DFT results

According to HSE06, the W (110) surface (Pm-3n) (t_film = 11.6 Å) has a density of states within about 0.2 eV of the Fermi level of 0.651 states/eV per atom.
At the PBEsol level, the In3AsSb2 (100) surface (C2/m) (t_film = 9.1 Å) shows a density of states within about 0.2 eV of the Fermi level of 0.418 states/eV per atom.
According to r2SCAN, the Cs2GeCl4Br2 (101) surface (I4/mmm) (t_film = 11.9 Å) has a surface energy of 0.1 J/m².
When IrO2 (P42/mnm) is measured, the volume is 10.68 Å³/atom (diffraction). At the PBEsol level, IrO2 (P42/mnm) shows a volume of 11 Å³ per atom.
According to r2SCAN, In substituting for B in CuBS2 (I-42d) (1 in 8) has a substitution energy of 0.4 eV.
According to r2SCAN, Sc3PdNi2 (P4/mmm) has a density of states within about 0.4 eV of the Fermi level of 0.637 states/eV per atom.
At the PBEsol level, Zr incorporated on the Bi sublattice (Zr_Bi) in rhombohedral Ba2BiSbO6 (1 in every 4 substituted) shows a calculated widest gap near the Fermi level of 1.631 eV and a calculated gap between filled and empty levels of 0.000 eV.
According to PET-OMat-S+D3(BJ) (machine-learned potential), a neutral Hf vacancy (next to 6 Se) in Hf2Sn2S3Se5 (P3m1) (36-atom cell, from the pure elements) has a defect formation energy of 7.1 eV.